GGA-PBEsol gives LiCd2InSe2S2 [Fmm2] (remark: doubtful) a static relative permittivity of 9.5.

r²SCAN+rVV10 predicts that tetragonal Co5MnNi2 [I4/mmm, #139] has a DOS within ~0.2 eV of E_F of 0.565 states/eV per atom, a spin polarization around the Fermi energy of -51.55 % and a maximum local spin moment of 3.439 Bohr magnetons.

PET-OMat-S (machine-learned potential) gives tetragonal IrRuW2 [P4/mmm, #123] a Voigt–Reuss–Hill shear modulus of 153.5 GPa, an E_Hill of 396.4 GPa, a stiffness matrix element C11 of 585.0 GPa, a stiffness matrix element C12 of 120.7 GPa, a stiffness matrix element C13 of 236.4 GPa and a stiffness matrix element C33 of 493.2 GPa.

GGA-PBEsol gives tetragonal Cd2S5Zn3 [I-4m2, #119] a static relative permittivity of 9.5.

HISS predicts that tetragonal CoNi8 [I4/mmm, #139] has a calculated energy band gap of 0.00 eV.

WC predicts that rhombohedral Cs3NbSeTe3 [R3m, #160] has a calculated minimum vertical band gap of 1.421 eV.

r²SCAN+SOC gives tetragonal Ru3Si2Zn [P4/mmm, #123] a calculated energy band gap of 0.00 eV.

PET-OMat-S (machine-learned potential) predicts that trigonal Co2NiSi2 [P3m1, #156] has a V/N of 11.9 A^3/atom.

r2SCAN meta-GGA predicts that tetragonal BBa3N3 [P4/mmm, #123] has a crystallographic density D_x of 5.225 g/cm3, an average nearest-neighbour interatomic distance of 2.075 Å, a lattice parameter along the a axis of 4.127 Å, a unit-cell parameter c of 8.673 Å and an avg. 1NN shell distance (Ba site) of 2.834 Å.

GGA-PBEsol predicts that Cs2SnCl4Br2 [I4/mmm] has a Voigt–Reuss–Hill shear modulus of 6.11 GPa, an E_Hill of 15.43 GPa, a stiffness matrix element C11 of 20.10 GPa, a stiffness matrix element C12 of 5.26 GPa and a stiffness matrix element C13 of 7.83 GPa.

r²SCAN+SOC gives Cu8PdPt [P4/m] an E_f of -0.08 eV atom⁻¹.

MS2 predicts that triclinic AgCuGa2SSeTe2 [P1, #1] (remark: doubtful: it includes the strain energy of another functional's geometry) has an enthalpy of mixing ΔH_mix from the C2 end members AgCuGa2Se2Te2 and AgCuGa2S2Te2 of -0.509 meV per atom.

HSE06 hybrid DFT gives chalcopyrite AgAlS2 [I-42d, #122] (+1.2% biaxial strain in the (110) plane) a calculated energy band gap of 3.13 eV. Measurements on unstrained AgAlS2 (I-42d) find a band gap of 3.13 eV (single crystal, room-temperature gap).

r²SCAN+D3(BJ) gives rhombohedral BiO6SbZn2 [R-3, #148] an E_f of -1.53 eV atom⁻¹.

GGA-PBEsol predicts that triclinic MnMoTa8 [P-1, #2] (at 5 GPa) has a DOS within ~0.2 eV of E_F of 0.895 states/eV per atom.

r2SCAN meta-GGA predicts that trigonal CdSe6Zn5 [P3m1, #156] has an E_f of -0.81 eV atom⁻¹.

rVV10 gives rhombohedral GeSc2Te4 [R-3m, #166] a DOS within ~0.2 eV of E_F of 1.120 states/eV per atom.

HSE12s gives Ca2PdNiZn [Imm2] a V/N of 20.7 A^3/atom.

LAK predicts that hexagonal PTi [P-6m2, #187] has a V/N of 16.2 A^3/atom.

optB86b-vdW gives hexagonal CuSbSr [P6_3/mmc, #194] a DOS within ~0.4 eV of E_F of 0.248 states/eV per atom.

r²SCAN+D4 gives triclinic Cs2Sb2SeTe3 [P1, #1] (remark: doubtful: it includes the strain energy of another functional's geometry) an E_f of -0.65 eV atom⁻¹.

r2SCAN meta-GGA predicts that tetragonal AgAl3Ti4 [I4/mmm, #139] has an E_f of -0.33 eV atom⁻¹.

DD-r²SCANH gives Sc2S2O6ClF [Pm] a calculated energy band gap of 7.08 eV.

HSE06 hybrid DFT gives orthorhombic Cl4F4KRb3 [Amm2, #38] (+5.4% shear strain between [001] and [100]) an average nearest-neighbour interatomic distance of 2.420 Å, a minimum distance from Cl to its nearest neighbors of 2.036 Å and a longest center-to-vertex distance in the Cl coordination polyhedron of 2.508 Å.